DFT results

We ran hybrid DFT (HSE06) on CuAlS2 (space group P21) and found that its calculated direct band gap is 3.20 eV, its mass density is 3.35 g cm⁻³ and its E_compound − E_competing phases is 40 meV/atom. In the lab, CuAlS2 (chalcopyrite, I-42d) shows a band gap of 3.5 eV and a density of 3.47 g/cm³. We ran r²SCAN+rVV10 on NiAs-type MgTe (space group P63/mmc) and found that its calculated direct band gap is 2.79 eV. Experimentally, MgTe (F-43m) has a band gap of 3.67 eV (2 K). When Sm2Te3 (space group Pnma) is calculated with HSE06+D3 (remark: 4f levels left out), the calculated direct band gap is 0.20 eV. Measurements on Sm2Te3 (Pnma) find a band gap of 0.7 eV. We ran DFT (r2SCAN) on LiH (space group P63/mmc) and found that its calculated direct band gap is 3.66 eV.